Computed values

[WC] Fe2CoPt [Cmcm], +4.5% shear strain between [010] and [100]: magnetic moment per atom = 1.84 μ_B/atom
[rVV10] Mn₂PdAu [Fm3̄m] (remark: not the ground state): magnetic moment per atom = 2.12 μ_B/atom
[PW91] hcp Ni [P63/mmc], -2.4% biaxial strain in the (11-20) plane: magnetic moment per atom = 0.65 μ_B/atom; vs lab value: unstrained Ni (Fm-3m): saturation moment per atom = 0.6 μB (bulk value)
[LDA] iron [I4̄3m]: magnetic moment per atom = 0.43 μ_B/atom; vs lab value: Fe (bcc α): saturation moment per atom = 2.2 μB
[PBE+U] Mn₂CuTa₂O₈ [P1̄]: magnetic moment per atom = 0.00 μ_B/atom
[LDA+U] MnOF [Pnma]: magnetic moment per atom = 1.33 μ_B/atom
[r2SCAN] NaVSiO₄ [Cmcm]: magnetic moment per atom = 0.00 μ_B/atom
[WC] CoCu3 [Cmme]: magnetic moment per atom = 0.41 μ_B/atom
[PBEsol] CdCoSeTe [Cm]: magnetic moment per atom = 0.00 μ_B/atom
[SCAN] Ti2CrC2N [I4mm]: magnetic moment per atom = 0.36 μ_B/atom
[revPBE] VNbO₄ [P4̄m2], pressure: 6 GPa: magnetic moment per atom = 0.33 μ_B/atom
[vdW-DF] MnAuNiIn [F-43m], +3.38% shear strain between [110] and [001]: magnetic moment per atom = 1.00 μ_B/atom
[r2SCAN] SrAgCrF7 [C2]: magnetic moment per atom = 0.30 μ_B/atom
[PBEsol] Sr2CrReO6 [Fm-3m], -3.6% biaxial strain in the (111) plane, other dimensions held (remark: doubtful): magnetic moment per atom = 0.10 μ_B/atom; vs lab value: Sr2CrReO6 (Fm-3m): saturation moment per atom = 0.129 μB (film, magnetometry)
[LDA (VWN)] CoCu [P6̄m2], biaxially strained by +2.25% in the (101̄0) plane: magnetic moment per atom = 0.77 μ_B/atom
[PBE0] HgMnSeTe [P3m1]: magnetic moment per atom = 1.25 μ_B/atom
[r2SCAN+rVV10] MnPtF₆ [R3̄] (remark: not the ground state): magnetic moment per atom = 0.62 μ_B/atom
[PBE] CrMn₂GaN [P4/mmm]: magnetic moment per atom = 0.47 μ_B/atom
[LDA+U] CrNbO4 [I-4m2], +1% biaxial strain in the (110) plane: magnetic moment per atom = 0.50 μ_B/atom
[vdW-DF-C09] iron(III) niobate [I4̄m2] (remark: not the ground state): magnetic moment per atom = 0.77 μ_B/atom
[PBE] RhCo [P6̄m2]: magnetic moment per atom = 1.24 μ_B/atom
[PBE] CoNi₂WO₆ [R3], pressure: 2 GPa: magnetic moment per atom = 0.30 μ_B/atom
[HSE06] Sr₃ZrTiRuO₉ [P3m1], under uniaxial strain of -1.6% in the [0001] direction: magnetic moment per atom = 0.13 μ_B/atom
[PBE+U] CsFe₄O₅F [C2/m]: magnetic moment per atom = 0.00 μ_B/atom